First-principles data

compound & space group & functional & theoretical band gap [eV] & measured \\
\hline
SnV2I6 & P-31m & r2SCAN+rVV10 & 1.64 & - \\
Li2FeCrO4 & C2/m & HSE06 hybrid DFT & 2.58 & - \\
wurtzite zinc telluride & P63mc & G0W0 with spin-orbit coupling & 2.28 & ZnTe (P63mc): band gap = 2.3 eV (nanostructure, micro-photoluminescence of single nanowires at room temperature) \\
magnesium ditelluride (MgTe2) & Pnnm & HSEsol & 1.40 & - \\
Y2AuAlO5 & P-6m2 & HSE06 hybrid DFT & 3.91 & - \\
Ti11VSi6 & P-31m & r2SCAN meta-GGA & 0.00 & - \\
CaNiGe3 & I4mm & r2SCAN meta-GGA & 0.00 & - \\
Ac2ZnO4 & P42/ncm & HSE06 hybrid DFT & 2.83 & - \\
Cs2BeTiS4 & Fddd & r2SCAN meta-GGA & 2.49 & - \\
OsSbP & P21/c & HSE06 hybrid DFT & 1.01 & - \\
SrTi2O5 & Cmcm & HSE06 hybrid DFT & 4.57 & - \\
TiNbAl & I4mm & DFT (PBEsol) & 0.00 & - \\